Calculated properties

orthorhombic K3SbS4; revPBE (remark: the highest polar mode's); zone-center transverse-optic mode frequency ωTO: 354 cm⁻¹
IrSe2 (Pnma), on the r2SCAN structure; CAM-B3LYP; calculated min. direct gap: 3.43 eV
beta-NaFeO2; r2SCAN; ΔHf: -1.80 eV per atom [observed: formation enthalpy -698.3 kJ/mol (orthorhombic, 298 K)]
pyrophanite (MnTiO3); optB86b-vdW; spin moment at the Mn site: 3.88 μ_B [observed: ordered moment 4.529 μB (for Mn, 5 K, neutron powder diffraction)]
K3NaSn3Se8 (P4/nbm); r2SCAN+D4; volume: 30.4 Å³ per atom
CoSb2O6 (P42/mnm); AM05 (remark: in its own antiferromagnetic order); total magnetic moment per atom: 0.00 μ_B/atom
PrAs (Fm-3m); RPBE; ΔHf: -1.46 eV per atom [observed: formation enthalpy -73.4 kcal/mol, or -1.59 eV/atom (NaCl structure)]
Tl6SeI4 (P4/mnc), at the r2SCAN+rVV10 geometry; G₀W₀@r2SCAN; calculated min. direct gap: 2.48 eV [observed: band gap 1.86 eV]
YNiGe3 (Cmmm); r2SCANh; a-axis length: 4.052 Å; b-axis lattice constant: 21.446 Å; cell parameter along the c axis: 4.079 Å [observed: a = 4.054, b = 21.52, c = 4.062 Å (orthorhombic SmNiGe3-type, 300 K, Cmmm setting, powder x-ray diffraction with Si reference, on the paper's own axes)]
Tl2BiP2S7 (C2/c); r2SCAN+D3 (remark: D3 may have made this false); a-axis length: 23.060 Å; b-axis lattice constant: 6.698 Å; cell parameter along the c axis: 18.547 Å; angle between the a and c axes: 120.98 degrees
σ-Ta2Al (P42/mnm); PBEsol; volume: 16.7 Å³ per atom
gamma-Ag2WO4, based on the r2SCAN crystal structure; CAM-B3LYP; calculated min. direct gap: 6.48 eV [observed: band gap 3.21 eV (powder, diffuse reflectance)]
SrFe12O19 (P63/mmc); PBEsol; volume: 9.2 Å³ per atom [observed: volume 10.39 Å³/atom (diffraction)]
orthorhombic EuF3; PBE; volume: 13.2 Å³ per atom [observed: volume 12.74 Å³/atom (diffraction)]
chalcostibite CuSbS2, at the r2SCAN+rVV10 geometry; PBE0; calculated energy gap: 2.28 eV [observed: band gap 1.5 eV (direct, p-type)]
α-GeSe (Pnma); B3LYP (remark: it relaxed far from the starting structure); static k value: 10.4